First-principles data

Q: What does DFT-PBEsol give for Zr$_2$SC MAX phase?
A: The density of states within about 0.2 eV of the Fermi level is 0.193 states/eV per atom.

Measurements on unstrained Mn3O4 (body-centred tetragonal, I41/amd) find a saturation moment per atom of 0.264 μB.
Task: estimate the optB88-vdW result for Mn$_3$O$_4$ (manganese(II,III) oxide) in No. 43 (uniaxial strain ε = -1.6% along [001]).
Answer: net moment 0.0 μB per atom

Task: estimate the DFT-PBE result for SnSi3 in P-4m2 (-3% biaxial strain in the (001) plane) (remark: without LO-TO splitting).
Answer: top optical phonon 466 cm⁻¹

Q: What does DFT-PBE give for NaAgS (sodium silver sulfide) in No. 139?
A: The volume is 28 Å³ per atom.

Q: What does DFT-PBEsol give for Zr$_2$HfSiO$_8$ in No. 38?
A: The energy of formation is -3.2 eV per atom.

Q: What does PBE+U give for K$_2$Bi$_2$Fe$_2$O$_7$ (potassium bismuth iron oxide) in No. 164?
A: The lattice constant a is 6.034 Å and the lattice constant c is 8.446 Å.

Task: estimate the DFT-PBEsol result for HfTiGe2Si2 in F222 (-0.8% biaxial strain in the (010) plane).
Answer: volume 16 Å³ per atom

Q: What does DFT-PBEsol give for Ta5W5N12 in P321?
A: The density of states within about 0.4 eV of the Fermi level is 0.357 states/eV per atom.

Q: What does PBE+D3(BJ) give for GaSbI in No. 164?
A: The density is 6.092 g/cm³, the mean distance to the nearest neighbour is 2.922 Å, the lattice constant a is 4.236 Å, the lattice constant c is 11.17 Å and the mean distance from the Sb site to its 9 nearest neighbours is 3.190 Å.

Task: estimate the MACE-MPA-0+D3(BJ) (machine-learned potential) result for LaGaSc2O6 in R3 (on the lattice of LaGaAl2O6).
Answer: bulk modulus 295 GPa

Q: What does DFT (LDA) give for YGa$_5$N$_6$ (yttrium gallium nitride) in No. 164 (remark: doubtful)?
A: The hole mass (harmonic mean over directions) is 1.002 m_e.

Task: estimate the PET-OMAD-S (machine-learned potential) result for a 2D sheet of TaWMoS$_6$ (tantalum tungsten molybdenum sulfide).
Answer: lowest optical phonon at the zone centre (negative if imaginary) 90.28 cm⁻¹

Q: What does PET-OMAD-S (machine-learned potential) give for 8H-silicon carbide (uniaxial strain ε = -4.5% along [0001])?
A: The energy relative to the unstrained cell is 34.79 meV/atom and the uniaxial stress, positive in tension is -24.11 GPa.

Measurements on Au (Fm-3m) find a shear modulus of 27 GPa, a Young's modulus of 80 GPa (fcc, 293 K), a C11 of 186 GPa (fcc) and a C12 of 162 GPa (cubic, single crystal, 298 K, adiabatic).
Task: estimate the DFT-PBEsol result for Au (gold).
Answer: density of states within about 0.2 eV of the Fermi level 0.285 states/eV per atom, mean Fermi velocity 13.37 10⁵ m/s, shear modulus (Hill average) 25.91 GPa, Young's modulus (Hill average) 74.05 GPa, elastic constant C11 192.7 GPa and elastic constant C12 163.7 GPa

Task: estimate the PET-OMat-S (machine-learned potential) result for Ce$_3$ZrO$_8$ (cerium zirconium oxide) in No. 12 (under biaxial strain of -0.75% in the (100) plane).
Answer: volume 13 Å³ per atom

Task: estimate the HSE06@PBE result for chalcopyrite beryllium silicon nitride (uniaxial strain ε = -1.6% along [001]).
Answer: calculated band gap 4.7 eV

Q: What does r2SCAN+D3(BJ) give for intermetallic AuAg$_2$In in No. 156 (remark: doubtful)?
A: The density of states at the Fermi level is 0.249 states/eV per atom and the mean Fermi velocity is 9.620 10⁵ m/s.

Task: estimate the DFT-PBE result for intermetallic Re$_2$Cr in No. 164 (under biaxial strain of +1.2% in the (10$\bar{1}$0) plane).
Answer: density of states within about 0.2 eV of the Fermi level 1.135 states/eV per atom, energy relative to the unstrained cell 5.824 meV/atom and mean in-plane stress, positive in tension 5.744 GPa

Task: estimate the DFT (LDA) result for InAlO$_3$ (indium aluminum oxide) in No. 146.
Answer: volume 11 Å³ per atom

Task: estimate the DFT-PBEsol result for KLiTa$_2$O$_6$ (potassium lithium tantalum oxide) in No. 146 (+1.5% biaxial strain parallel to (0001), zero out-of-plane strain).
Answer: calculated smallest direct gap 2.551 eV

Q: What does MACE-MPA-0+D3(BJ) (machine-learned potential) give for ScInGa$_2$O$_6$ (scandium indium gallium oxide) in No. 164 (under biaxial strain of -1% in the (10$\bar{1}$0) plane)?
A: The energy relative to the unstrained cell is 1.826 meV/atom and the mean in-plane stress, positive in tension is -2.578 GPa.

Q: What does PET-OMAD-S (machine-learned potential) give for CdHgZn$_2$S$_4$ (cadmium mercury zinc sulfide) in No. 156 (under biaxial strain of +2% in the (0001) plane)?
A: The energy relative to the unstrained cell is 5.922 meV/atom and the mean in-plane stress, positive in tension is 2.090 GPa.

In experiments on SrFeO2 (P4/mmm), the ordered moment is 3.6 μB (for Fe, at 10 K, by neutron diffraction, on a powder).
Task: estimate the DFT-PBE result for SrFeO$_2$ (strontium iron oxide) in No. 123.
Answer: density of states at the Fermi level 0.840 states/eV per atom, mean Fermi velocity 1.705 10⁵ m/s, spin polarisation near the Fermi level -99.78 % and largest spin moment on one atom 3.524 μB

Q: What does SevenNet-0 (machine-learned potential) give for GaInNAs in No. 156?
A: The lowest optical phonon at the zone centre (negative if imaginary) is 61.16 cm⁻¹.